{"compound": "SnSe", "space_group": "R-3m", "method": "vdW-DF-cx", "volume [Å³/atom]": 28.1, "expt.": "SnSe (Fm-3m): volume = 27.27 Å³/atom (diffraction)"}
{"compound": "Ba2 Ga1 Pt1", "space_group": "R3m", "method": "DFT (PBEsol)", "volume [Å³/atom]": 36.5}
{"compound": "ilmenite cadmium titanate", "space_group": "R-3", "method": "r2SCAN meta-GGA", "volume [Å³/atom]": 11.8, "expt.": "volume = 11.85 Å³/atom (diffraction)"}
{"compound": "ScAlH6", "space_group": "R-3", "method": "r2SCAN meta-GGA", "volume [Å³/atom]": 9.6}
{"compound": "Cs1 In1 S2", "space_group": "I-42d", "method": "r2SCAN meta-GGA", "volume [Å³/atom]": 32.5}
{"compound": "Ca1 Ni1 O3", "space_group": "R-3", "method": "r2SCAN meta-GGA", "volume [Å³/atom]": 11.2}
{"compound": "monoclinic lead selenate", "method": "r2SCAN+rVV10", "volume [Å³/atom]": 14.8, "expt.": "volume = 14.95 Å³/atom (diffraction)"}
{"compound": "As1 Hg1 K1", "space_group": "P4/nmm", "method": "r2SCAN meta-GGA", "volume [Å³/atom]": 28.1, "expt.": "As1 Hg1 K1 (P63/mmc): volume = 29.24 Å³/atom (diffraction)"}
{"compound": "Al1 O6 Sb2 Sc1", "space_group": "R3", "method": "HSE06+D3", "volume [Å³/atom]": 14.3}
{"compound": "LaAgTa4O12", "space_group": "Amm2", "method": "r2SCAN meta-GGA", "volume [Å³/atom]": 13.5}
{"compound": "Br4 Cl2 Cs1 Rb1", "space_group": "Pmn21", "system": "ISPIN = 1", "method": "r2SCAN+rVV10", "volume [Å³/atom]": 34.7}
{"compound": "Ba2 Mg1", "space_group": "I4/mcm", "method": "r2SCAN meta-GGA", "volume [Å³/atom]": 53.1}
{"compound": "Cd1 Na1 P1", "space_group": "Pnma", "method": "r2SCAN meta-GGA", "volume [Å³/atom]": 20.9}
{"compound": "LaIr3In2", "space_group": "P6/mmm", "method": "r2SCAN meta-GGA", "volume [Å³/atom]": 20.1}
{"compound": "Al2 Ba1 F8", "space_group": "C2/m", "method": "r2SCAN meta-GGA", "volume [Å³/atom]": 13.7}
{"compound": "Li1 Pd1 Rh1 Sn1", "space_group": "F-43m", "method": "r2SCAN meta-GGA", "volume [Å³/atom]": 15.0}
{"compound": "FeF2", "space_group": "Pbca", "method": "r2SCAN meta-GGA", "volume [Å³/atom]": 11.2, "expt.": "FeF2 (P42/mnm): volume = 12.17 Å³/atom (diffraction)"}
{"compound": "Cs1 H1 Nb2 O5", "space_group": "C2", "system": "ISPIN = 1", "method": "r2SCAN meta-GGA", "volume [Å³/atom]": 16.0}
{"compound": "Be6 Rh4 Sc1", "space_group": "P-6m2", "method": "r2SCAN meta-GGA", "volume [Å³/atom]": 11.8}
{"compound": "La1 Y1", "space_group": "Fd-3m", "method": "r2SCAN meta-GGA", "volume [Å³/atom]": 34.9}
{"compound": "Ra2BaPt2", "space_group": "R-3m", "method": "r2SCAN meta-GGA", "volume [Å³/atom]": 42.8}
{"compound": "Cs4 Cu2 Pd1 S6", "space_group": "P-1", "method": "r2SCANh", "volume [Å³/atom]": 29.3}
{"compound": "Hg2 Li1 Lu1", "space_group": "Fm-3m", "method": "r2SCAN meta-GGA", "volume [Å³/atom]": 20.9}
{"compound": "Li7Sr4Pt4Al8", "space_group": "R-3m", "method": "r2SCAN meta-GGA", "volume [Å³/atom]": 21.7}